{"formula": "CaIn2Li2Y", "sg": "P-3m1", "xc": "HSE06", "theoretical band gap [eV]": 0.00}
{"formula": "NbSTe3Zr", "sg": "P3m1", "xc": "rev-vdW-DF2", "theoretical band gap [eV]": 0.00}
{"formula": "PbPd5Sb", "sg": "P4/mmm", "xc": "HSE06", "theoretical band gap [eV]": 0.00}
{"formula": "LuCuP2", "sg": "P4/nmm", "xc": "HISS", "theoretical band gap [eV]": 0.00}
{"formula": "Rh2Al2Sn", "sg": "P-3m1", "case": "on the lattice of Rh2In2Sn", "xc": "PBEsol", "theoretical band gap [eV]": 0.00}
{"formula": "Ag2AuNi", "sg": "P4/mmm", "xc": "HISS+SOC", "theoretical band gap [eV]": 0.00}
{"formula": "Ti3SnO8", "sg": "P2", "case": "+0.75% uniaxial strain along [100]", "xc": "GFN1-xTB (tight binding)", "theoretical band gap [eV]": 1.89}
{"formula": "AgGaHg2Te4", "sg": "I-42m", "case": "-2.25% biaxial strain in the (001) plane", "xc": "PBEsol", "theoretical band gap [eV]": 0.00}
{"formula": "BaS4Se2Ta2", "sg": "Cm", "case": "at 2 GPa", "xc": "evGW0@r2SCAN", "theoretical band gap [eV]": 1.98}
{"formula": "AlCd2NS2", "sg": "Cmc2_1", "case": "on the lattice of Zn2AlNS2", "xc": "evGW0@PBEsol", "theoretical band gap [eV]": 3.15}
{"formula": "Al2LaO6Y", "sg": "Imm2", "case": "-0.8% uniaxial strain along [100]", "xc": "HSE06@PBE", "theoretical band gap [eV]": 6.02}
{"formula": "MgO8P4", "sg": "P-1", "xc": "PBEsol", "theoretical band gap [eV]": 0.85}
{"formula": "AgCu2Ni", "sg": "P2/m", "case": "+1% biaxial strain in the (100) plane", "xc": "LDA", "theoretical band gap [eV]": 0.00}
{"formula": "beta-CoGa", "case": "+0.75% biaxial strain in the (111) plane", "xc": "HSE06", "theoretical band gap [eV]": 0.00}
{"formula": "Sn4Zr5", "sg": "P6_3/mcm", "xc": "rSCAN", "theoretical band gap [eV]": 0.00}
{"formula": "Al12NbTiW2", "sg": "Pmmm", "xc": "SCAN", "theoretical band gap [eV]": 0.00}
{"formula": "orthorhombic vanadium(V) oxide", "sg": "Pmmn", "case": "+4.5% shear strain between [001] and [010]", "xc": "HSE06", "remark": "doubtful: it relaxed to a cell whose proportions differ from the given one's by over 8%", "theoretical band gap [eV]": 3.65, "experiment": "unstrained V2O5 (Pmmn): band gap = 2.06 eV (powder, diffuse reflectance)"}
{"formula": "CaTl2Bi2", "sg": "P63/mmc", "xc": "HSE06", "theoretical band gap [eV]": 0.00}
{"formula": "In2NbRu8Sc5", "sg": "P2/m", "xc": "N12", "theoretical band gap [eV]": 0.00}
{"formula": "AsBa4Mg4O2P3", "sg": "Amm2", "case": "-1.5% biaxial strain in the (010) plane", "xc": "HSE06", "theoretical band gap [eV]": 0.90}
{"formula": "SbSeBr (antimony selenobromide)", "sg": "P6_3mc", "xc": "DD-r2SCANH", "theoretical band gap [eV]": 1.47, "experiment": "SbSeBr (Pnma): band gap = 1.92 eV (single crystal, photoconductivity spectrum)"}
{"formula": "Ga2Ni3Sc", "sg": "P6_3/mmc", "xc": "HISS+SOC", "theoretical band gap [eV]": 0.00}
{"formula": "BN2Sc", "sg": "R3m", "xc": "WC", "theoretical band gap [eV]": 2.52}
{"formula": "Au2BiSr2", "sg": "Immm", "xc": "HSEsol", "theoretical band gap [eV]": 0.00}
{"formula": "OZr3", "sg": "R-3c", "case": "+2% biaxial strain in the (11-20) plane", "xc": "vdW-DF2", "theoretical band gap [eV]": 0.00}
{"formula": "1T-niobium disulfide", "sg": "P-3m1", "case": "at 1.5 GPa", "xc": "HSE06+D3(BJ)", "theoretical band gap [eV]": 0.00, "experiment": "NbS2 (phase not stated) at ambient pressure: band gap = 0 eV (a metal, no gap)"}
{"formula": "CaCuGa2Pd", "sg": "I-4m2", "xc": "HSE06", "theoretical band gap [eV]": 0.00}
{"formula": "NiF2 (nickel(II) fluoride)", "sg": "Pa-3", "case": "on the lattice of PdF2", "xc": "r2SCAN", "remark": "doubtful", "theoretical band gap [eV]": 2.67, "experiment": "unstrained NiF2 (P42/mnm): band gap = 9.0 eV"}
{"formula": "BaGaPd2", "sg": "R-3m", "case": "-1.5% biaxial strain in the (0001) plane", "xc": "rev-vdW-DF2", "theoretical band gap [eV]": 0.00}
{"formula": "AgNi3SbSn2", "sg": "Cm", "case": "+3% biaxial strain in the (100) plane, other dimensions held", "xc": "HSE06", "theoretical band gap [eV]": 0.00}
{"formula": "C2H10N2OSe3W", "sg": "P21/c", "case": "on the lattice of C2H10N2OS3W", "xc": "GW (G0W0@r2SCAN)", "theoretical band gap [eV]": 3.64}
{"formula": "PtSnU", "sg": "P-62m", "case": "+1.5% uniaxial strain along [1-100]", "xc": "r2SCAN", "theoretical band gap [eV]": 0.00}